Task: estimate the PET-MAD-S 1.6 (machine-learned potential) result for ordered Ge0.3Si0.7 [Imm2] (biaxial ε∥ = +0.8%, (001) plane).
Answer: strain energy 1.157 meV atom⁻¹ and mean in-plane stress σ∥ (positive = tensile) 1.095 GPa

Task: estimate the PBEsol result for BrClO6Rb2 [Cm].
Answer: mean bond length between the Rb site and its 19 nearest neighbours 3.412 angstrom

Q: What does PBE+D3(BJ) give for NbS2Se2W [P-6m2] (biaxial ε∥ = +1%, (0001) plane)?
A: The lattice parameter a is 3.305 angstrom, the c-axis lattice parameter is 12.36 angstrom, the volumetric mass density is 7.089 g/cm3, the average nearest-neighbor distance is 2.506 angstrom, the shortest W–neighbor distance in the first coordination shell is 2.442 angstrom and the d_max from W to its first coordination shell is 2.442 angstrom.

Task: estimate the PET-OMAD-S+D3(BJ) (machine-learned potential) result for Li2La2Ti3O10 [I4/mmm] (at 8 GPa).
Answer: mean atomic volume 10.4 A^3/atom

Q: What does PBEsol give for Ge4Ni7PdSi4 [Pm] (+1.6% [001] uniaxial strain)?
A: The density of electronic states g(E) within roughly 0.4 eV on either side of the Fermi level is 0.307 states/eV per atom, the strain energy is 0.988 meV atom⁻¹ and the uniaxial stress (+ tensile, − compressive) is 1.714 GPa.

Task: estimate the PBE result for Pt8GeSi7 [Cm] (+0.5% biaxial strain in the (010) plane).
Answer: lattice parameter a 12.13 angstrom, b lattice parameter 7.252 angstrom, c-axis lattice parameter 5.703 angstrom, volumetric mass density 12.12 g/cm3, average nearest-neighbor distance 2.452 angstrom and shortest Ge–neighbor distance in the first coordination shell 2.534 angstrom

Task: estimate the PET-OMAD-S (machine-learned potential) result for Ag2GaInTe4 [Fmm2] (under uniaxial strain of +3.6% in the [010] direction, other dimensions fixed).
Answer: strain energy 8.652 meV atom⁻¹ and uniaxial stress (+ tensile, − compressive) 2.330 GPa

Task: estimate the PBEsol result for Br3Cd2Cl3Cs2 [Pmm2] (remark: doubtful).
Answer: harmonic average of the effective mass of holes over crystal directions 0.699 m_e

Q: What does PBE give for H2KLiTe2 [Pm]?
A: The shortest Li–neighbor distance in the first coordination shell is 2.342 angstrom and the d_max from Li to its first coordination shell is 2.463 angstrom.

Task: estimate the PBEsol result for B2 NiMn [Pm-3m].
Answer: density of electronic states g(E) within roughly 0.2 eV on either side of the Fermi level 0.763 states/eV per atom, spin polarisation near the Fermi level -66.14 % and largest atomic spin magnetic moment 3.340 Bohr magnetons

Task: estimate the SevenNet-l3i5 (machine-learned potential) result for ordered Hf0.5Ti0.5O2 [I-4m2] (pressurized to 10 GPa).
Answer: mean atomic volume 12.3 A^3/atom

Q: What does r2SCAN+SOC give for Al6TaW [P4/mmm]?
A: The density of electronic states g(E) within roughly 0.2 eV on either side of the Fermi level is 0.408 states/eV per atom.

Q: What does SevenNet-l3i5 (machine-learned potential) give for Ba2PbSnO6 [P4/mmm]?
A: The G_Hill is 71.57 GPa, the Young's modulus E in the Hill approximation is 178.0 GPa, the stiffness matrix element C11 is 222.1 GPa, the stiffness matrix element C12 is 62.66 GPa, the stiffness matrix element C13 is 62.94 GPa and the stiffness matrix element C33 is 220.4 GPa.

Task: estimate the PBE result for CuAu-ordered In0.5Ga0.5Sb.
Answer: mean atomic volume 32.9 A^3/atom

Q: What does r2SCAN give for Pt2Al3 [P-3m1] (at 5 GPa)?
A: The density of electronic states g(E) within roughly 0.2 eV on either side of the Fermi level is 0.160 states/eV per atom and the m.p. is 1879 K.
Experimentally, Pt2Al3 (P-3m1) at ambient pressure has a melting point of 1800 K (thermal analysis).

Q: What does HSEsol give for titanium orthosilicate [P-6m2] (+2% [1-100] uniaxial strain)?
A: The calculated bandgap is 5.70 eV.